ordered Ge<sub>1.5</sub>Si<sub>1.5</sub>N<sub>4</sub> (Pm, monoclinic), at 4 gigapascals
functional: DFT-PBEsol
lattice parameter a: 7.763 Å
length of lattice vector b: 2.978 Å
c: 7.793 Å
density: 4.393 g/cm3
average nearest-neighbor distance: 1.753 Å
minimum distance from Ge to its nearest neighbors: 1.803 Å

Nb<sub>2</sub>ZrHf<sub>2</sub>N<sub>5</sub> (R3m, rhombohedral)
functional: DFT-PBEsol
lattice parameter a: 3.151 Å
c: 38.64 Å
density: 10.55 g/cm3
average nearest-neighbor distance: 2.215 Å

Sb<sub>2</sub>Se<sub>2</sub>Te (R3m, rhombohedral), (0001) plane strained biaxially by +3%
functional: PBE+D3(BJ)
lattice parameter a: 4.230 Å
c: 27.67 Å
density: 6.146 g/cm3
average nearest-neighbor distance: 2.936 Å
minimum distance from Sb to its nearest neighbors: 2.855 Å
longest Sb bond length in the first coordination shell: 3.034 Å
measured: unstrained Sb2Se2Te (R3m): a = 4.112, c = 29.495 Å (diffraction)

TiVWGe6 (P2), -1.2% uniaxial strain along [010]
functional: DFT-PBE
lattice parameter a: 4.893 Å
length of lattice vector b: 6.620 Å
c: 4.904 Å
density: 8.658 g/cm3
average nearest-neighbor distance: 2.606 Å
minimum distance from Ti to its nearest neighbors: 2.632 Å

MoWS<sub>2</sub>Se<sub>2</sub> (Cm, monoclinic)
functional: r2SCAN+D3(BJ)
lattice parameter a: 12.88 Å
length of lattice vector b: 3.236 Å
c: 11.20 Å
density: 7.217 g/cm3
average nearest-neighbor distance: 2.441 Å
angle β between the conventional lattice vectors a and c: 98.42 degrees

Zn<sub>2</sub>MgO<sub>3</sub> (R3, rhombohedral), at 10 gigapascals
functional: DFT-PBEsol
lattice parameter a: 5.528 Å
c: 15.13 Å
density: 5.053 g/cm3
average nearest-neighbor distance: 1.929 Å
minimum distance from Mg to its nearest neighbors: 1.920 Å
longest Mg bond length in the first coordination shell: 1.941 Å

Si4GeSn3 (P2)
functional: DFT-PBEsol
lattice parameter a: 5.848 Å
length of lattice vector b: 5.902 Å
c: 5.861 Å
density: 4.442 g/cm3
average nearest-neighbor distance: 2.480 Å
angle β between the conventional lattice vectors a and c: 90.40 degrees

AuPdTi<sub>2</sub> (Pmm2, orthorhombic), uniaxial [001] strain of -0.75%
functional: DFT-PBEsol
lattice parameter a: 2.767 Å
length of lattice vector b: 4.628 Å
c: 4.864 Å
density: 10.64 g/cm3
average nearest-neighbor distance: 2.755 Å
minimum distance from Pd to its nearest neighbors: 2.761 Å

Ga<sub>5</sub>Cr<sub>2</sub>Nb<sub>4</sub> (Ibam, orthorhombic)
functional: DFT-PBE
lattice parameter a: 8.022 Å
length of lattice vector b: 16.94 Å
c: 5.068 Å

Sr2TiNbO6 (P4/mmm)
functional: DFT-PBEsol
lattice parameter a: 3.959 Å
c: 7.923 Å
density: 5.510 g/cm3
average nearest-neighbor distance: 2.124 Å

LiF
functional: DFT-PBEsol
lattice parameter a: 4.008 Å
density: 2.676 g/cm3
average nearest-neighbor distance: 2.004 Å
measured: a = 4.018 Å, density = 2.638 g/cm³ (halite type, X-ray density)

1T-PtSe2 (P-3m1), -4.5% biaxial strain in the (0001) plane
functional: PBE+D3(BJ)
lattice parameter a: 3.602 Å
c: 5.188 Å
density: 10.06 g/cm3
average nearest-neighbor distance: 2.496 Å
minimum distance from Se to its nearest neighbors: 2.496 Å
longest Se bond length in the first coordination shell: 2.496 Å
measured: unstrained PtSe2 (P-3m1): density = 9.53 g/cm³; unstrained PtSe2 (trigonal, C6, P-3m1): a = 3.724, c = 5.062 Å

ordered Na<sub>0.75</sub>Li<sub>0.25</sub>S (P-3m1, trigonal), (0001) plane strained biaxially by -1.2%
functional: DFT-PBEsol
lattice parameter a: 4.322 Å
c: 9.810 Å
density: 2.136 g/cm3
average nearest-neighbor distance: 2.477 Å
minimum distance from Na to its nearest neighbors: 2.719 Å
longest Na bond length in the first coordination shell: 2.899 Å

Hf<sub>2</sub>MgO<sub>5</sub> (Cmcm, orthorhombic), uniaxial [001] strain of +2.25%
functional: DFT-PBEsol
lattice parameter a: 3.920 Å
length of lattice vector b: 10.20 Å
c: 10.59 Å
density: 7.233 g/cm3
average nearest-neighbor distance: 2.010 Å
minimum distance from Mg to its nearest neighbors: 2.011 Å

SnIn<sub>2</sub>CdSb<sub>4</sub> (Cm, monoclinic)
functional: DFT-PBEsol
lattice parameter a: 15.25 Å
length of lattice vector b: 4.609 Å
c: 7.973 Å
density: 5.702 g/cm3
average nearest-neighbor distance: 2.802 Å
angle β between the conventional lattice vectors a and c: 99.89 degrees

Ge<sub>2</sub>BiGaTe<sub>5</sub> (P3m1, trigonal)
functional: r2SCAN+rVV10
lattice parameter a: 4.161 Å
c: 17.45 Å
density: 6.740 g/cm3

RuTa<sub>4</sub>S<sub>8</sub> (P-3m1, trigonal), (0001) plane strained biaxially by +3%
functional: PBE+D3(BJ)
lattice parameter a: 3.424 Å
c: 23.21 Å
density: 7.621 g/cm3
average nearest-neighbor distance: 2.472 Å
minimum distance from Ru to its nearest neighbors: 2.396 Å
longest Ru bond length in the first coordination shell: 2.396 Å

CuAgZr<sub>2</sub>Si<sub>4</sub> (P-4m2, tetragonal), uniaxial [110] strain of +0.5%
functional: DFT-PBEsol
lattice parameter a: 3.726 Å
c: 9.148 Å
density: 6.097 g/cm3
average nearest-neighbor distance: 2.610 Å
minimum distance from Si to its nearest neighbors: 2.539 Å
longest Si bond length in the first coordination shell: 2.803 Å

Co<sub>3</sub>TaTi<sub>2</sub> (Cm, monoclinic)
functional: DFT-r2SCAN
lattice parameter a: 11.31 Å
length of lattice vector b: 3.668 Å
c: 7.734 Å
density: 9.392 g/cm3
average nearest-neighbor distance: 2.454 Å
angle β between the conventional lattice vectors a and c: 91.27 degrees

Sn<sub>2</sub>Ge<sub>3</sub>SiN<sub>8</sub> (Cm, monoclinic), uniaxial [001] strain of +1.2%
functional: DFT-PBEsol
lattice parameter a: 10.29 Å
length of lattice vector b: 5.947 Å
c: 6.074 Å
density: 6.520 g/cm3
average nearest-neighbor distance: 1.949 Å
minimum distance from N to its nearest neighbors: 1.900 Å

ordered GaAs<sub>0.5</sub>P<sub>0.5</sub> (Cm, monoclinic), uniaxial [001] strain of +1%
functional: DFT-PBEsol
lattice parameter a: 6.758 Å
length of lattice vector b: 11.71 Å
c: 6.505 Å
density: 4.750 g/cm3
average nearest-neighbor distance: 2.379 Å
minimum distance from P to its nearest neighbors: 2.347 Å

InAlO3 (R3c)
functional: DFT-PBE
lattice parameter a: 5.199 Å
c: 13.52 Å
density: 5.977 g/cm3
average nearest-neighbor distance: 1.951 Å
minimum distance from O to its nearest neighbors: 1.906 Å
longest O bond length in the first coordination shell: 2.301 Å

VNa<sub>2</sub>NO<sub>6</sub> (R32, rhombohedral)
functional: DFT-PBEsol
lattice parameter a: 5.430 Å
c: 16.11 Å
density: 2.506 g/cm3
average nearest-neighbor distance: 1.627 Å

ZnO
functional: PBE+D3(BJ)
lattice parameter a: 3.255 Å
c: 5.256 Å
density: 5.602 g/cm3
average nearest-neighbor distance: 1.984 Å
minimum distance from Zn to any other atom: 1.984 Å
measured: a = 3.24, c = 5.19 Å, density = 5.68 g/cm³ (zincite, specific gravity)